Formula	Symmetry	System	Functional	Remark	Atomic volume [Å³/atom]	observed
AlNaSe2	C2/c, no. 15	-	r²SCAN	-	25.1	-
NiPdTiSi	F-43m, no. 216	-	OFR2	-	13.2	-
CdSiO3	R-3	-	GGA-PBEsol	-	10.4	CdSiO3 (P21/c): volume = 12.62 Å³/atom (293 K, diffraction)
GaAuCa4	P4/mmm, no. 123	-	r²SCAN	-	29.9	-
ordered SrZn0.5Cd0.5C2N4	Amm2, no. 38	-	r²SCAN	-	15.2	-
sodium nitrite	Amm2, no. 38	-	GGA-PBEsol	-	13.2	NaNO2 (Imm2): volume = 13.00 Å³/atom (30 K, diffraction)
wurtzite magnesium telluride	-	biaxial ε∥ = +0.75%, (0001) plane	HSE12s	-	33.8	unstrained MgTe (P63mc): volume = 32.42 Å³/atom (diffraction)
HgNaRb2F6	Fm-3m, no. 225	-	HSE	-	17.4	-
TiSi3O8	C2/m, no. 12	-	PET-OMAD-S (machine-learned potential)	-	8.5	-
AgMgY4	P4/mmm, no. 123	-	MACE-MPA-0 (machine-learned potential)	-	28.5	-
Al3Hf6CN2	C2/m, no. 12	-	BEEF-vdW	-	16.1	-
BaK2SnS2Se2	C2	-	r²SCAN	-	34.2	-
Hf2Sn2Se5S3	Cm	-	rev-vdW-DF2	-	25.2	-
ordered W0.75Mo0.25S0.75Se1.25	P3m1, no. 156	pressurized to 4.5 GPa	r²SCAN+rVV10	-	18.3	-
CoRuPd4Al6	I4/mmm	-	GGA-PBEsol	-	13.5	-
SnPb2STe2	Cm, no. 8	-	r²SCAN	doubtful: the cells may differ in a second way, such as a distortion that only some of them made, so their differences needn't come from the stated change	31.6	-